Calculated properties

ZrTaAlC (space group P-6m2); SCAN+rVV10; density of states within about 0.2 eV of the Fermi level 0.365 states/eV per atom
In2BN2As (space group P3m1); DFT-PBEsol (remark: without LO-TO splitting); highest zone-center phonon 1115 cm⁻¹
HfTe2 (space group P63mc), +1% biaxial strain in the (0001) plane; rVV10; volume 32 Å³ per atom
hexagonal Mg3BN3; hybrid DFT (HSE06); lowest optical phonon at the zone centre (negative if imaginary) 54.72 cm⁻¹
Pb3RhLa (space group I4mm); DFT-PBEsol; density of states within about 0.2 eV of the Fermi level 0.389 states/eV per atom; shear modulus (Hill average) 9.68 GPa; Young's modulus (Hill average) 27.76 GPa; elastic constant C11 112.7 GPa; elastic constant C12 41.57 GPa; elastic constant C13 56.71 GPa
Mg6TeS4Se (space group Cm); GLLB-SC; electron effective mass 0.28 electron masses
omega-Nb (space group P6/mmm); DFT-PBEsol (remark: without LO-TO splitting); highest zone-center phonon 198 cm⁻¹
SrBe2N2 (space group I4/mcm), on the lattice of BaBe2N2; DFT (r2SCAN); mean distance to the nearest neighbour 1.897 Å; mean distance from the Sr site to its 16 nearest neighbours 3.018 Å
RuMoZr2 (space group Fm-3m); DFT-PBEsol; bulk modulus 181 GPa
NiCu3 (space group P4/mmm); HISS (remark: doubtful: it includes the strain energy of another functional's geometry); energy relative to the I4/mmm structure 10.98 meV/atom
In5PdCa (space group P4/mmm); PET-OMat-S (machine-learned potential); volume 25 Å³ per atom
Al2BP3 (space group Imm2), +2.25% biaxial strain in the (001) plane; MACE-MPA-0 (machine-learned potential); energy relative to the unstrained cell 6.364 meV/atom; mean in-plane stress, positive in tension 2.539 GPa
CuAu-type MgIn; DFT-PBEsol; lowest optical phonon at the zone centre (negative if imaginary) 138.1 cm⁻¹
Sn5Ni4Ge3 (space group P-43m); rMS-RPBEl; volume 18 Å³ per atom
Sn2BeMgAs4 (space group I-4); DFT (r2SCAN) (remark: doubtful); electron effective mass 0.09 electron masses
MoTiC2 (space group R3m); r²SCAN+rVV10; volume 10 Å³ per atom
B5P3Sb2 (space group R3m), +3% biaxial strain in the (0001) plane, other dimensions held; HSEsol; calculated smallest direct gap 1.491 eV
Ca2TeF2 (space group I4/mmm); DFT (r2SCAN); volume 20 Å³ per atom
Sn2Ge4Se2Te3S (space group Cm); DFT-PBEsol (remark: doubtful: the cell and its end members may not have kept one structure); energy of mixing from SnGe2SeTe2 and SnGe2SeS2 in the P3m1 structure 17.05 meV/atom
omega-Fe; DFT (r2SCAN); volume 12 Å³ per atom; vs experimental value: Fe (Im-3m): volume = 11.76 Å³/atom (298 K, diffraction)
K2NiF4-type Ca2SiO4 (space group I4/mmm), +0.8% uniaxial strain along [110]; HSE06+BSE; refractive index at 589 nm with excitons 1.964; vs experimental value: unstrained Ca2SiO4 (β (larnite), P21/c): refractive index = 1.715 (at 589 nm)
Mg3SSe2 (space group Immm), +2% biaxial strain in the (001) plane; DFT (r2SCAN); longest distance from Se to its first shell of neighbours 2.762 Å; strain normal to the (001) plane -0.988 %
Mg4KSb3 (space group R-3m), +2% biaxial strain in the (0001) plane; WC; volume 31 Å³ per atom
CuAl2-type In2Cu; DFT (r2SCAN) (remark: without LO-TO splitting); highest zone-center phonon 176 cm⁻¹
InOF (space group P21/c), on the lattice of ScOF; hybrid DFT (HSE06); calculated band gap 3.0 eV
CdMg3STe3 (space group R3m), on the lattice of Mg3ZnSTe3; DFT (r2SCAN); mean distance to the nearest neighbour 2.576 Å; mean distance from the Cd site to its 4 nearest neighbours 2.729 Å
Sn8Ca3Ba (space group R32); DFT (r2SCAN); lowest optical phonon at the zone centre (negative if imaginary) -63.51 cm⁻¹
ZnLa2O4 (space group I4/mmm); r²SCAN+rVV10; formation energy -3.1 eV per atom
PbGe9 (space group R3m); GFN1-xTB (tight binding); density of states within about 0.2 eV of the Fermi level 0.088 states/eV per atom
Co4YMg (space group F-43m); r²SCAN+rVV10; volume 14 Å³ per atom
AuTeH (space group P-1); rev-vdW-DF2; volume 26 Å³ per atom
RbK3SeSO6 (space group P3m1); r²SCAN+D3(BJ); electron effective mass 1.81 electron masses